First-principles data

SevenNet-l3i5 (machine-learned potential) predicts that Ba2PbSnO6 in P4/mmm has an atomic volume of 16 Å³ per atom.

DFT (PBE) predicts that SmNd2CoSi2 in Pnma, #62 has an a-axis lattice constant of 11.78 Å, a lattice parameter b of 4.170 Å and a unit-cell parameter c of 11.49 Å.

revPBE gives Pb2ZrSnO6 in P4mm (at 7.5 GPa) (remark: doubtful: it includes the strain energy of another functional's geometry) an enthalpy with the Fm-3m phase taken as zero of 0.39 meV per atom.

DFT (PBE) predicts that Ni4In3Al3 in P2/m, #10 has a heat of formation of -0.4 eV/atom.

LDA+U gives MgCo2O3 in P3m1, #156 (remark: not the ground state) a maximum site-projected spin moment of 2.676 Bohr magnetons.

DFT (PBEsol) predicts that GeSiO4 in P2 has a lowest Γ-point phonon frequency excluding acoustic modes (imaginary reported as negative) of 62.11 cm⁻¹, a ⟨ε∞⟩ of 2.816 and a static refractive index n(0) averaged over directions of 1.678.

LDA (VWN) predicts that AuZnGa in F-43m, #216 has a mean density of states in a window of roughly ±0.2 eV centred on EF of 0.336 states/eV per atom and a mean Fermi velocity ⟨vF⟩ of 11.95 10⁵ m/s.

MEAM (force field) predicts that Pd in Im-3m has an atomic volume of 14 Å³ per atom. When Pd (Fm-3m) is measured, the volume is 14.71 Å³/atom (diffraction).